{"compound": "CoIrTa", "space_group": "Pmma", "system": "superlattice with 2/2 periodicity", "method": "PBEsol", "atomic volume [Å3/atom]": 13.8}
{"compound": "Al8CoFe2Mn", "space_group": "P4/mmm", "system": "superlattice with 2/2 periodicity", "method": "PET-OMat-S (machine-learned potential)", "atomic volume [Å3/atom]": 12.9}
{"compound": "CoFeMn", "space_group": "Cmme", "system": "superlattice with 2/2 periodicity", "method": "MEAM (force field)", "atomic volume [Å3/atom]": 11.6}
{"compound": "ordered GaAs0.5P0.5", "space_group": "Pmc21", "system": "superlattice with 1/1 periodicity", "method": "PBEsol", "atomic volume [Å3/atom]": 21.3}
{"compound": "ordered TiIrSi0.5Ge0.5", "space_group": "Pmn21", "method": "r²SCAN+rVV10", "atomic volume [Å3/atom]": 14.7}
{"compound": "N2ScZr", "space_group": "P4/mmm", "method": "r²SCAN-L", "atomic volume [Å3/atom]": 11.7}
{"compound": "Br4H2LuSc", "space_group": "P-6m2", "system": "superlattice with 1/1 periodicity", "method": "PET-OMAD-S+D3(BJ) (machine-learned potential)", "atomic volume [Å3/atom]": 18.5}
{"compound": "Pd2AlGa", "space_group": "P4/mmm", "system": "1 + 1 superlattice", "method": "rev-vdW-DF2", "atomic volume [Å3/atom]": 14.7}
{"compound": "Au2Zn3Cu3", "space_group": "Pmmm", "system": "1 + 1 superlattice", "method": "r²SCAN", "atomic volume [Å3/atom]": 13.9}
{"compound": "MgAgAs", "space_group": "P4/nmm", "method": "PET-OMAD-S (machine-learned potential)", "atomic volume [Å3/atom]": 18.6, "experimental value": "MgAgAs (F-43m): volume 20.25 Å³/atom (diffraction)"}
{"compound": "ordered TaAs0.5P0.5", "space_group": "Pmm2", "system": "superlattice with 2/2 periodicity", "method": "PET-OMat-S (machine-learned potential)", "atomic volume [Å3/atom]": 16.8}
{"compound": "HfIr", "space_group": "P4/mmm", "method": "optB88-vdW", "atomic volume [Å3/atom]": 17.4}
{"compound": "MgCu2SnTe4", "space_group": "P-42m", "method": "PBEsol", "atomic volume [Å3/atom]": 29.3}
{"compound": "C2NbW", "space_group": "Pmc21", "system": "superlattice with 2/2 periodicity", "method": "PET-OMat-S (machine-learned potential)", "atomic volume [Å3/atom]": 11.1}
{"compound": "MgCdTe2", "space_group": "P-3m1", "system": "3 + 3 superlattice", "method": "LDA", "atomic volume [Å3/atom]": 25.7}
{"compound": "Cu6NiPt", "space_group": "P4/nmm", "system": "superlattice with 2/2 periodicity", "method": "EAM (force field)", "atomic volume [Å3/atom]": 11.7}